- AlIn4ScN6 (space group P3m1), substitutional Ga on the In site (site 3 of 4), substituted fraction x = 1/16: HSE06 hybrid DFT calculated largest gap near E_F 1.720 eV, calculated E_LUMO − E_HOMO 1.720 eV
- TiO2-II (space group Pbcn): DFT-LDA calculated largest gap near E_F 2.537 eV, calculated E_LUMO − E_HOMO 2.537 eV [experiment: TiO2 (Pbcn): optical gap 3.18 eV (nanostructure, roughly, taken as an indirect gap, at an unstated temperature, by EELS and diffuse reflectance, on a nanocrystalline powder)]
- Mg2SiO4 (space group Fddd), Ga substituting for Si, 1 in 4: HSEsol calculated largest gap near E_F 4.951 eV, calculated E_LUMO − E_HOMO 0.049 eV, net spin magnetic moment per cell 1 μ_B, maximum local spin moment 0.164 μ_B [experiment: undoped Mg2SiO4 (forsterite, Pnma): band gap 8.7 eV (300 K, normal-incidence specular reflectance)]
- Pb5SSe3Te (space group I4mm), neutral H interstitial defect, 30 atoms/cell: vdW-DF2 calculated largest gap near E_F 0.609 eV, calculated E_LUMO − E_HOMO 0.000 eV